## CsAg5Te3 [P42/mnm]
r²SCAN results
volume per atom: 28.0 A^3/atom
lab value: volume 27.51 Å³/atom (diffraction)